DFT results

GaB3N2As2 (Pmm2), at 4 GPa by PBE0@PBE -> computed band gap 1.57 eV
CoH₆ScV₂ (#38) by PET-OMat-S (machine-learned potential) -> energy of formation -0.18 eV/atom
chromium(II) selenide (#194) by HSEsol -> largest spin moment on one atom 3.518 μB; vs observed: ordered moment 2.9 μB (powder, for Cr, in the basal plane, neutron diffraction)
cubic rubidium zinc fluoride, +2.25% [110]/[001] shear strain by HSE06@PBE -> computed band gap 6.30 eV
MoSe₄Ti, 2D form by GGA-PBEsol -> energy of formation -0.78 eV/atom
hafnium ditelluride (#164) by r²SCAN+rVV10 -> volume 30.9 Å³/atom
GaIn₂N₃ (#156) by GGA-PBEsol -> lattice constant a 3.417 Å, lattice constant c 16.75 Å, density 6.697 g/cm³, mean distance to the nearest neighbour 2.045 Å, shortest distance from Ga to its first shell of neighbours 1.926 Å, longest distance from Ga to its first shell of neighbours 2.052 Å
O₆Sr₂TaTi (#123), +0.75% [110]/[001] shear strain by r2SCAN meta-GGA -> density of states within about 0.2 eV of the Fermi level 0.213 states/eV per atom, energy relative to the unstrained cell 0.197 meV/atom, shear stress 0.681 GPa
Al₈C₃Ge₃ (#12) by PET-OMat-S (machine-learned potential) -> lowest optical phonon at the zone centre (negative if imaginary) -232.9 cm⁻¹
GeIn₂O₇Si (#8) by GGA-PBEsol -> lattice constant a 6.599 Å, lattice constant b 8.770 Å, lattice constant c 4.848 Å, density 5.352 g/cm³, mean distance to the nearest neighbour 1.763 Å, β of the conventional cell 102.0 °
O₆SnSrTi₂ (#123) by HSE06 hybrid DFT -> computed smallest direct gap 2.686 eV
LiNaS₂ (#194), +3% (0001) biaxial strain, out-of-plane dimension fixed by revTPSS -> energy relative to the unstrained cell 7.990 meV/atom, mean in-plane stress, positive in tension 2.244 GPa
PbGe3 (P63mc) by PET-MAD-S 1.6 (machine-learned potential) -> bulk modulus 52 GPa
graphane (CH) (#164), +1.5% [11-20]/[1-100] shear strain by GW (G0W0 from PBE) -> computed band gap 5.66 eV
LaYO3 (P3m1) by r2SCAN meta-GGA (remark: doubtful: it includes the strain energy of another functional's geometry) -> energy of formation -3.72 eV/atom
tantala (#59), under uniaxial strain of -2.25% in the [010] direction by r2SCAN meta-GGA -> volume 13.7 Å³/atom; vs observed: unstrained Ta2O5 (Pmmm): volume 12.73 Å³/atom (diffraction)
GeN₄Sn₂ (#11) by AM05 -> mean electron mass 0.13 m_e
HgS₂Zn (#8), under uniaxial strain of -3% in the [010] direction by DFT-LDA -> hole mass (harmonic mean over directions) 0.217 m_e, energy relative to the unstrained cell 3.898 meV/atom, uniaxial stress, positive in tension -1.899 GPa
HfKLaO₆Sn (#216) by MACE-MPA-0 (machine-learned potential) -> energy of formation -2.79 eV/atom
Zr2CO (P4/mmm) by r2SCAN meta-GGA -> density of states within about 0.2 eV of the Fermi level 0.356 states/eV per atom, mean Fermi velocity 7.619 10⁵ m/s, shear modulus (Hill average) 139.5 GPa, Young's modulus (Hill average) 348.4 GPa, elastic constant C11 398.0 GPa, elastic constant C12 199.9 GPa
GaSiV₆ (#200) by GGA-PBE -> density of states within about 0.2 eV of the Fermi level 1.579 states/eV per atom, spin polarisation near the Fermi level -11.45 %, largest spin moment on one atom 0.178 μB
Ge₇Si (#215), -0.8% equibiaxial strain in (111) by DFT-LDA -> energy relative to the unstrained cell 1.653 meV/atom, mean in-plane stress, positive in tension -1.562 GPa
B2 LuMg (#221) by CHGNet 0.3.0 (machine-learned potential) -> volume 26.0 Å³/atom; vs observed: volume 25.89 Å³/atom (diffraction)
O₄SiSn (#65) by MACE-MPA-0 (machine-learned potential) (remark: without LO-TO splitting) -> top optical phonon 816 cm-1